Computed values

1. alpha-VIr (Cmmm): DFT (r2SCAN) average volume per atom 13.6 Å3/atom [experimental value: volume = 13.67 Å³/atom (diffraction)]
2. orthorhombic Nb14IrPd (Cmmm): DFT (r2SCAN) average volume per atom 17.5 Å3/atom
3. monoclinic FrNp2F8 (C2/m): r2SCAN+U average volume per atom 17.0 Å3/atom
4. monoclinic CsNaZnI4 (P21/m): r2SCAN+rVV10 average volume per atom 40.2 Å3/atom
5. Co (Im-3m): DFT (r2SCAN) average volume per atom 11.0 Å3/atom [experimental value: Co (Fm-3m): volume = 11.13 Å³/atom (diffraction)]
6. hexagonal ErMn2 (P63/mmc): DFT (r2SCAN) average volume per atom 19.4 Å3/atom [experimental value: volume = 17.35 Å³/atom (diffraction)]
7. rhombohedral Ta5Ga2C3 (R-3m): DFT (r2SCAN) average volume per atom 13.5 Å3/atom
8. rhombohedral titanium(III) sulfide (Ti2S3) (R-3c): DFT (r2SCAN) average volume per atom 17.8 Å3/atom
9. tetragonal ordered LiHf0.5Ti0.5RhGe (P-4m2): DFT (r2SCAN) average volume per atom 14.2 Å3/atom
10. rhombohedral Tl4CeBi3S8 (R-3m): r2SCAN+rVV10 average volume per atom 27.1 Å3/atom
11. Nb8Ge (Fmmm): DFT (r2SCAN) average volume per atom 17.7 Å3/atom
12. Ba4ZnIr3O12 (R-3m): DFT (r2SCAN) average volume per atom 13.9 Å3/atom
13. tetragonal molybdenum tetrafluoride (MoF4) (P42/mnm): r2SCAN+U+rVV10 average volume per atom 13.2 Å3/atom
14. monoclinic Pt5As (C2/m): DFT (r2SCAN) average volume per atom 15.5 Å3/atom
15. monoclinic La8Ag2Ga (C2/m): DFT (r2SCAN) average volume per atom 31.7 Å3/atom
16. trigonal ordered ScPt2In0.5Al0.5 (P-3m1): DFT (r2SCAN) average volume per atom 17.9 Å3/atom
17. cubic ZrTaRu2 (Fm-3m): DFT (r2SCAN) average volume per atom 16.4 Å3/atom
18. trigonal Al2TeO6 (P321): DFT (r2SCAN) average volume per atom 9.6 Å3/atom
19. rhombohedral Rb3PaPu3S8 (R-3m): r2SCAN+rVV10 average volume per atom 30.1 Å3/atom
20. monoclinic Ag3IF3 (C2/m): DFT (r2SCAN) average volume per atom 19.0 Å3/atom
21. Ac2HfN2Se2 (I4/mmm): DFT (r2SCAN) average volume per atom 21.5 Å3/atom
22. orthorhombic PtSi2 (Pnnm): DFT (r2SCAN) average volume per atom 16.0 Å3/atom
23. tetragonal Mg14NiCrO16 (P4/mmm): r2SCAN+U average volume per atom 9.4 Å3/atom
24. orthorhombic Y6PdS4 (Cmcm): DFT (r2SCAN) average volume per atom 22.9 Å3/atom
25. orthorhombic Pt2AlO6 (Pnnm): DFT (r2SCAN) average volume per atom 10.4 Å3/atom
26. orthorhombic CsCuRhF6 (Imma): DFT (r2SCAN) average volume per atom 15.7 Å3/atom
27. monoclinic PbHgMn2Cl8 (P2/m): r2SCAN+U+rVV10 average volume per atom 25.1 Å3/atom
28. Y6GeC2Se3 (C2/m): DFT (r2SCAN) average volume per atom 21.8 Å3/atom
29. orthorhombic Cs2Cu2NbTe4 (C222): r2SCAN+rVV10 average volume per atom 32.1 Å3/atom
30. monoclinic Tl3Cr2PuTe6 (C2/m): r2SCAN+rVV10 average volume per atom 30.3 Å3/atom
31. monoclinic CaTa6C3S6 (C2/m): DFT (r2SCAN) average volume per atom 17.1 Å3/atom
32. tetragonal Ni3ZnAl2 (P4/mmm): DFT (r2SCAN) average volume per atom 11.7 Å3/atom